First-principles data

Task: estimate the PBEsol result for Ti5CuAl4 (#123).
Answer: calculated band gap E_g 0.00 eV

Task: estimate the HSE06 result for a PdCuZnAl(110) slab (#99) (10.7 Å thick).
Answer: calculated band gap E_g 0.00 eV

Task: estimate the HSE06 result for NbTi2Te2Se4 (#12).
Answer: calculated band gap E_g 0.00 eV

Q: What does HSE06 give for SrCeI4 (#15) (remark: doubtful)?
A: The calculated band gap E_g is 0.65 eV.

Task: estimate the r2SCAN-L result for the (10-10) surface of SrAu2In (P63/mmc) (12.4 Å film).
Answer: calculated band gap E_g 0.00 eV

Task: estimate the PBEsol+DMFT result for ordered Ba0.5Sr1.5NiBiO6 (#115).
Answer: calculated band gap E_g 0.00 eV

Q: What does HISS give for Mg2Al2S2Se3 (P-3m1)?
A: The calculated band gap E_g is 2.76 eV.

Q: What does r2SCAN give for Sc5AgSe6S2 (#160)?
A: The calculated band gap E_g is 1.54 eV.

Task: estimate the HSE06 result for an YNb2B6(10-10) slab (#191) (4.7 Å thick).
Answer: calculated band gap E_g 0.00 eV

Q: What does MS1 give for IrCoGeO6 (#162)?
A: The calculated band gap E_g is 0.00 eV.

Q: What does optPBE-vdW give for La3IrPt (#12)?
A: The calculated band gap E_g is 0.00 eV.

Q: What does HSE06 give for the (100) surface of IrPtNi2Al4 (I4mm) (8.1 Å film)?
A: The calculated band gap E_g is 0.00 eV.

Q: What does r2SCAN give for La3Ni2Si3 (#63)?
A: The calculated band gap E_g is 0.00 eV.

Task: estimate the PBEsol+DMFT result for IrNi3Se8 (#164).
Answer: calculated band gap E_g 0.00 eV

Q: What does PBEsol give for a Ba5Sr2Au2(11-20) slab (#164) (4.5 Å thick)?
A: The calculated band gap E_g is 0.00 eV.

Q: What does PBEsol give for the (110) surface of Pb4Se3Te (P4/mmm) (9.3 Å film)?
A: The calculated band gap E_g is 0.47 eV.

Q: What does HSE12 give for In2AlAs3 (#5)?
A: The calculated band gap E_g is 1.37 eV.

Q: What does HSEsol give for a TiPt2CuAl2(110) slab (#10) (11.3 Å thick)?
A: The calculated band gap E_g is 0.00 eV.

Task: estimate the OFR2 result for a CaLaAgSe3(001) slab (#11) (17.9 Å thick).
Answer: calculated band gap E_g 1.13 eV

Task: estimate the PBEsol result for the (001) surface of Ti2Nb3N5 (C2/m) (4.8 Å film).
Answer: calculated band gap E_g 0.00 eV

Q: What does PBEsol give for a La3IrPd2Sn3(10-10) slab (#189) (13.1 Å thick)?
A: The calculated band gap E_g is 0.00 eV.

Task: estimate the HSE06 result for the (100) surface of Mg2Cd3Te5 (C2) (20.4 Å film).
Answer: calculated band gap E_g 1.71 eV
Experimentally, Cd0.6Mg0.4Te (alloy, F-43m) has a band gap of 2.35 eV (film, 5 K).

Task: estimate the r2SCAN+D3(BJ) result for the (100) surface of La3Ir (Pnma) (3.7 Å film).
Answer: calculated band gap E_g 0.00 eV

Task: estimate the PBEsol result for a Pt2NiCu3(001) slab (#141) (16.5 Å thick).
Answer: calculated band gap E_g 0.00 eV